Experiment gives GaP (F-43m) a volume of 20.24 Å³/atom (diffraction). At the r2SCAN level, rock-salt GaP (#225) shows a volume of 16.7 Å³/atom.
At the revM06 level, Ba3SrSbBr5 (#44) shows a calculated band gap of 3.21 eV.
At the PBEsol+D3(BJ) level, CsRbLi4AsP (#25) shows a lowest optical phonon at the zone centre (negative if imaginary) of 44.54 cm⁻¹.
At the LAK level, RhNi3Al4 (#229) shows a volume of 12.5 Å³/atom.